Calculated properties

| Crystal | Space group | System | measured | Functional | Result |
|---|---|---|---|---|---|
| Cs<sub>2</sub>CdGeSe<sub>4</sub> | C2/c, #15 | - | - | DFT-HSE06 | calculated least direct gap 2.05 eV |
| CsHo2Te3 | R3m | - | - | DFT-PBEsol | volume 34 Å³/atom |
| K<sub>2</sub>Ta<sub>4</sub>O<sub>11</sub> | R-3c, #167 | spin-unpolarized | - | DFT-r2SCAN | bulk modulus 189 GPa |
| TmTh<sub>2</sub>Pt<sub>2</sub>AgSn<sub>3</sub> | P3m1, #156 | carriers: holes | - | a model fitted to full electron-phonon transport (PBEsol, on bands fitted to HSE06's) | peak power factor with holes 36 μW/(cm K²) |
| CaZnTi<sub>2</sub>O<sub>6</sub> | P4<sub>2</sub>mc, #105 | - | - | r²SCANh | formation energy -3.1 eV/atom |
| RhBi | P6/mmm | - | RhBi (P63/mmc): volume 20.55 Å³/atom (diffraction) | rev-vdW-DF2 | volume 22 Å³/atom |
| Ba<sub>3</sub>Pb<sub>3</sub>Ti<sub>5</sub>GeO<sub>18</sub> | Cm, #8 | - | - | DFT-r2SCAN | volume 13 Å³/atom |
| BaSrAuSb | P4/nmm | - | - | r²SCANh | formation energy -1.1 eV/atom |